1. Bi2Fe4O9 (space group Pbam): rev-vdW-DF2 formation energy -1.4 eV per atom
2. GaNb4S8 (space group F-43m): BEEF-vdW lattice constant a 10.098 Å [experimental value: a = 9.985 Å (293 K, diffraction)]
3. ThCr2Si2-type LaPd2As2: BLYP formation energy -0.8 eV per atom
4. L12 Cu3Au: r²SCAN0 volume 13 Å³ per atom [experimental value: volume = 13.08 Å³/atom (diffraction)]
5. demicheleite-(Cl) (bismuth sulfochloride) (space group Pnma): PBE+D3 formation energy -0.8 eV per atom [experimental value: formation enthalpy = -207.5 kJ/mol (powder, 298 K, decomposition pressure measurements)]
6. zero-dimensional perovskite tetracesium lead hexabromide: r²SCAN0 highest phonon at Γ with LO-TO splitting 128 cm⁻¹
7. HgIn2S4 (space group Fd-3m): rev-vdW-DF2 lattice constant a 10.976 Å [experimental value: a = 10.812 Å]
8. B2 ScRh: LAK lattice constant a 3.255 Å [experimental value: a = 3.206 Å (CsCl type)]
9. ZnB12O14(OH)10 (space group P21/c): rev-vdW-DF2 formation energy -2.0 eV per atom
10. calcite-type GaBO3 (space group R-3c): MS2 lattice constant a 4.577 Å, lattice constant c 14.220 Å [experimental value: a = 4.566, c = 14.176 Å (single crystal, 100 K, single-crystal X-ray diffraction)]
11. monoclinic germanium phosphide: r²SCANh volume 23 Å³ per atom [experimental value: volume = 20.75 Å³/atom (90 K, diffraction)]
12. C15 ZrFe2 (space group Fd-3m): rVV10 elastic constant C33 225 GPa, elastic constant C44 81.7 GPa, elastic constant C66 81.7 GPa